First-principles data

Formula & Symmetry & System & experiment & Method & Remark & Result \\
\hline
B$_3$Sb$_2$As & P3m1 & - & - & GW (G₀W₀@r2SCAN) & - & calculated minimum vertical band gap 1.801 eV \\
C$_7$H$_9$N & Fdd2 & - & - & vdW-DF3-opt2 & - & calculated minimum vertical band gap 3.923 eV \\
Ga2Al2NAs3 & Cm & on the lattice of Ga2Al2NP3 & - & HSE06 hybrid DFT & - & calculated minimum vertical band gap 0.342 eV \\
GePtS$_3$Se & Pm & - & - & MN12-SX & - & calculated minimum vertical band gap 1.597 eV \\
Al$_4$CO$_4$ & Cmc2$_1$ & - & - & HSE06 hybrid DFT & - & calculated minimum vertical band gap 5.332 eV \\
SnSi$_2$O$_6$ & C222 & -2.4% equibiaxial strain in (001) & - & HSE06@PBE & - & calculated minimum vertical band gap 5.130 eV \\
PbGe$_3$Te$_4$ & R3m & - & - & QSGW & - & calculated minimum vertical band gap 1.102 eV; median of the energy distribution of optical transitions 2.507 eV \\
scheelite-type BaMoO$_4$ & I4$_1$/a & -3% equibiaxial strain in (001) & unstrained BaMoO4 (scheelite, I41/a): optical gap 4.5 eV (powder, ball-milled 5 h at 500 rpm, crystallite size 24 nm, UV-Vis absorption) & HSE06 hybrid DFT & - & calculated minimum vertical band gap 5.798 eV; strain energy per atom 11.29 meV/atom; average in-plane stress (tensile positive) -3.566 GPa \\
C$_{10}$H$_{24}$P$_2$O$_4$ & C2/m & at 2 GPa & - & mBEEF & - & calculated minimum vertical band gap 3.755 eV \\
InGaPAs & Pmm2 & - & - & GGA-PBEsol & - & calculated minimum vertical band gap 0.279 eV \\
B$_7$N$_2$P$_3$As$_2$ & R3m & - & - & GGA-PBEsol & doubtful: the gap is so narrow that the bands may be crossed or inverted & calculated minimum vertical band gap 0.052 eV \\
RbPbCl$_3$ (rubidium lead chloride) & R-3 & -0.8% equibiaxial strain in (11-20) & - & HSE06 hybrid DFT & - & calculated minimum vertical band gap 4.721 eV; strain energy per atom 0.310 meV/atom; average in-plane stress (tensile positive) -0.140 GPa \\
cadmoselite (CdSe) & - & - & band gap 1.74 eV (hexagonal) & DD-r2SCANH & - & calculated minimum vertical band gap 1.921 eV \\
Cd3Be2Se5 & Imm2 & - & - & DD-r2SCANH & - & calculated minimum vertical band gap 2.497 eV \\
2H-AlN & - & +3.38% [11-20]/[1-100] shear strain & unstrained AlN (wurtzite, P63mc): band gap 6.2 eV (300 K, direct) & r2SCAN meta-GGA & - & calculated minimum vertical band gap 4.871 eV \\
NaNbO$_3$ (sodium niobium oxide) & P4mm & +5.4% [001]/[110] shear strain & unstrained NaNbO3 (Pbcm): smallest direct gap 4.45 eV (295 K, spectroscopic ellipsometry) & HSE06 hybrid DFT & - & calculated minimum vertical band gap 4.475 eV; strain energy per atom 5.702 meV/atom; τ 3.132 GPa \\
MgYNO & Pca2$_1$ & - & - & DFT-LDA & - & calculated minimum vertical band gap 0.747 eV \\
Ca$_4$Al$_2$Ge$_2$AsP & Pm & - & - & mTASK & - & calculated minimum vertical band gap 0.884 eV \\
ScSiGeTaO$_8$ & I-4m2 & +2.4% equibiaxial strain in (001) & - & B3LYP & - & calculated minimum vertical band gap 5.863 eV \\
B$_4$SbAsP$_2$ & Pm & +4.5% [010]/[001] shear strain & - & evGW0@r2SCAN & - & calculated minimum vertical band gap 1.306 eV \\
Ag$_2$BiSbO$_4$ & C2 & - & - & GW (G₀W₀@HSE06) & - & calculated minimum vertical band gap 2.268 eV \\
Hg$_3$AsI$_3$ & Pm & - & - & LDA (VWN) & doubtful: the gap is so narrow that the bands may be crossed or inverted & calculated minimum vertical band gap 0.116 eV \\
C$_7$H$_3$ClN$_2$O$_2$ & P-1 & +1.6% uniaxial deformation along [010] & - & HSE06+D3 & - & calculated minimum vertical band gap 3.866 eV \\
thortveitite-type Zn$_2$V$_2$O$_7$ & - & - & - & PBE0 & - & calculated minimum vertical band gap 4.419 eV \\